Calculated properties

Compound  Symmetry  System  expt.  Method  Remark  Result
monoclinic GeSi₂O₆  C2  -2.4% uniaxial strain along [001]  -  PW91  -  volume 13 Å³/atom
hexagonal MoSiC₂  P6₃mc  -  -  PET-MAD-S 1.6 (machine-learned potential)  without LO-TO splitting  highest zone-center phonon frequency 767 cm-1
rhombohedral Pb₄Sn₃Se₇  R3̄m  R-3m order with 14% unlike pairs  -  PBE  doubtful: it includes the strain energy of another functional's geometry  energy relative to the R-3m order with 43% unlike pairs -1.336 meV/atom
BaSrTi2O6  Fm-3m  -  -  PBE  -  lattice constant a 7.979 Å; density 5.449 g/cm³; mean distance to the nearest neighbour 2.160 Å
cubic Rb₄RuS₄  P4̄3m  -  -  optB88-vdW  -  calculated band gap 0.3 eV
orthorhombic ordered K₀.₆Na₀.₄Cl  Immm  -  -  HSE06@PBE  -  calculated smallest direct gap 6.408 eV
monoclinic ordered CoAuIn₁.₅Al₁.₅  Pm  +2.4% biaxial strain in the (001) plane, other dimensions held  -  r2SCAN  -  calculated band gap 0.0 eV
rhombohedral CdSnS₃  R32  -  -  LDA  doubtful: it includes the strain energy of another functional's geometry  formation energy -0.5 eV/atom
WO2  -  sheet  -  HSE06  -  ionization energy 7.0 eV
orthorhombic ordered Cd₀.₇₅Zn₀.₂₅Te₀.₅Se₀.₅  Amm2  -2.4% uniaxial strain along [001]  -  Stillinger-Weber (force field)  -  energy relative to the unstrained cell 2.802 meV/atom; uniaxial stress, positive in tension -1.254 GPa
monoclinic ordered Ge₀.₅Si₀.₅O₂  P2  on the lattice of TiSiO4  -  PBEsol0  -  calculated band gap 5.9 eV
tetragonal FeCoGa₂  P4/mmm  -  -  LDA  -  net magnetic moment 0.1 μB/atom
trigonal ordered SnS₀.₅Se₁.₅  P3m1  at 6 GPa  -  GW (G₀W₀@PBE)  -  calculated band gap 0.3 eV
rhombohedral ordered Cd₀.₇₅Zn₀.₂₅S₀.₅Se₀.₅  R3m  -  -  PBEsol  -  mean electron effective mass 0.08 m_e
tetragonal ordered GaP₀.₂₅As₀.₇₅  I4̄2m  -4.5% biaxial strain in the (001) plane  -  TASK  -  hole mass (harmonic mean over directions) 0.177 m_e
tetragonal ordered W₀.₇₅Mo₀.₂₅O₃  P4/mmm  -  -  PET-MAD-S 1.6 (machine-learned potential)  -  volume 14 Å³/atom
HfO2  Pca21  +1.5% shear strain between [100] and [010]  unstrained HfO2 (phase not stated): smallest direct gap = 5.9 eV  PBE0@PBE  -  calculated smallest direct gap 7.282 eV
tetragonal Mn₃Sn₂Ge₃As₆  I4̄  -  -  PBE  -  net magnetic moment 0.0 μB/atom
cubic nickel disilicide  Fm3̄m  at 12 GPa  NiSi2 (Fm-3m) at ambient pressure: plasma energy = 4.6 eV (Drude fit to optical constants)  PBE  -  density of states within about 0.2 eV of the Fermi level 0.290 states/eV per atom; mean Fermi velocity 6.424 10⁵ m/s; Drude plasma energy (mean over directions) 5.473 eV; resistivity times mean free path, ρλ (mean over directions) 12.93 10⁻¹⁶ Ω m²
monoclinic TiSiC₂  Cm  -2.4% biaxial strain in the (001) plane  -  PET-OMat-S (machine-learned potential)  -  energy relative to the unstrained cell 13.95 meV/atom; mean in-plane stress, positive in tension -7.972 GPa
rhombohedral K₂BiSbO₆  R3  -1.5% biaxial strain in the (10-10) plane  -  PBE  -  volume 17 Å³/atom
BiSbTe3  -  sheet, +1.5% biaxial strain in its plane  -  PBE  -  ionization energy 5.3 eV
tetragonal Ga₃As₂Sb  I4̄m2  -  -  r2SCAN  doubtful: the gap is so narrow that the bands may be crossed or inverted  calculated band gap 0.1 eV
tetragonal Cd₂ZnTe₃  I4̄m2  at 3 GPa  -  Stillinger-Weber (force field)  -  volume 30 Å³/atom